Fe2CoAu in Pmmm, (110) surface, 4.3 Å film; LDA; magnetic moment per atom 1.90 μB per atom
(010) NiZnS4 surface in P21/c, 11.4 Å thick film; MACE-MPA-0 (machine-learned potential); E_surf 0.23 J/m2
Hf3ZrSe8 in P-3m1, free-standing 2D crystal, 2-layer; MACE-MPA-0+D3(BJ) (machine-learned potential); cleavage energy 0.47 J/m2
3R-TaSe2 in R3m, sheet, 1 layer; r²SCAN+rVV10; WF 5.53 eV; vs measured: TaSe2 (P63/mmc): work function = 5.5 eV (film, 4 layers, in-situ ultraviolet photoemission)
Na3CaYSe4 in P-43m, Lu_{Y}, substituted fraction x = 1/4; r2SCAN; unit-cell edge length a 6.505 angstrom; average distance from the impurity site to the 4 nearest atoms 2.724 angstrom; relative change in volume per atom -0.544 %
YScAl2N4 in Pmm2; LDA (remark: doubtful); orientationally averaged electronic relative permittivity εr,∞ 8.345; direction-averaged n(0) 2.889
(100) RuIrO4 surface in P-421m, 6.7 Å thick film; r2SCAN; E_surf 2.13 J/m2
PbScAlSnO6 in R3; PBEsol; electron effective mass 1.11 m₀
hexagonal LiO in P63/mmc, N substituting for O, 1 in 16; PBEsol (remark: doubtful: it includes the strain energy of another functional's geometry); ΔE_sub 3.29 eV
silicon in P-1, B_{Si} (site 2 of 4), substituted fraction x = 1/32; SCAN; computed width of the largest electronic gap close to EF 0.290 eV; computed energy of the lowest unoccupied state relative to the highest occupied state 0.000 eV; vs measured: undoped Si (phase not stated): band gap = 1.17 eV (indirect, X valley)
(10-10) Ti3CN2 surface in P-3m1, 10.5 Å thick film; LDA; WF 4.11 eV
In4SeS3 in Pm; r2SCAN; unit-cell edge length a 4.766 angstrom; unit cell dimension b 4.005 angstrom; lattice parameter c 10.74 angstrom
HfZr2TiN4 in P2/m, W substituting for Zr (site 2 of 2), under +1.2% of biaxial strain in the (001) plane ({0001} on the underlying hexagonal axes), 12.5% W; PBEsol; unit-cell edge length a 5.407 angstrom; unit cell dimension b 3.195 angstrom; lattice parameter c 5.515 angstrom; average distance from the impurity site to the 6 nearest atoms 2.268 angstrom; relative change in volume per atom -0.546 %
NbS2 in P42/mnm; PET-OMAD-S (machine-learned potential); atomic volume 19.6 Å³/atom
In3As2Sb in I-4m2, Si_{Sb}, substituted fraction x = 1/5; revPBE (remark: doubtful: it includes the strain energy of another functional's geometry); ΔE_sub 1.21 eV
(100) LaIrGe3 surface in I4mm, 6.7 Å thick film; r2SCAN; E_surf 1.07 J/m2
WSeTe in P-3m1; GLLB-SC; computed min. direct gap 1.574 eV
ScInGa2B4N8 in C2; PBEsol; atomic volume 8.8 Å³/atom
CdZnCl2Br2 in Cm, sheet, 1 layer; LDA; electron affinity χ 3.88 eV
3R-WS2 in R3m, sheet, 3 layers; LDA (remark: doubtful); valence band maximum below the vacuum level 5.48 eV; vs measured: WS2 (R3m): ionisation energy = 5.74 eV (film, 1 layer)
α-germanium selenide, free-standing 2D crystal, thickness 1 layer; LDA; electron affinity χ 3.59 eV; vs measured: GeSe (Pnma): electron affinity = 4.27 eV (ionisation energy less the band gap)
Cd2AlIn3O8 in R-3m; MACE-MPA-0 (machine-learned potential); heat of formation -1.82 eV/atom
CoFe, (11-20) slab, thickness of about 9 Å, with substitution of the outermost Fe by Mo; LDA; magnetic moment per atom 0.83 μB per atom
Zr3WMo2N6 in R3; MACE-MPA-0 (machine-learned potential); heat of formation -0.84 eV/atom
InGaSSe in R3m, free-standing 2D crystal, 2-layer; PBE+D3(BJ); nearest-neighbor distance averaged over all atoms 2.513 angstrom; vertical distance between the top and bottom atoms 13.12 angstrom; average interlayer spacing 8.073 angstrom
(0001) ScInO3 surface in R-3, 9.6 Å thick film; r2SCAN; electron affinity χ 3.07 eV
Al4HfZrO10 in Amm2; r2SCAN; atomic volume 11.1 Å³/atom
Sn3ZnO4 in Pmm2, sheet, 1 layer; LDA (remark: doubtful); electron affinity χ 2.71 eV
1T-titanium disulfide, +1% biaxial strain in the (0001) plane; PBE0; computed width of the largest electronic gap close to EF 1.227 eV; computed energy of the lowest unoccupied state relative to the highest occupied state 1.227 eV; vs measured: unstrained TiS2 (CdI2 type, P-3m1): band gap = 0.3 eV (single crystal)
(010) PtNiGe surface in Pmmn, 11.0 Å thick film; PBEsol; nearest-neighbor distance averaged over all atoms 2.374 angstrom; film thickness measured between the outermost atomic centers 9.498 angstrom; shortest interatomic distance 2.326 angstrom
SnBeS2 in Cm, free-standing 2D crystal, thickness 1 layer; PBE+D3(BJ) (remark: doubtful); electron affinity χ 4.28 eV
(101) L10 PtPd surface in P4/mmm, 13.5 Å thick film; EAM (force field); E_surf 1.90 J/m2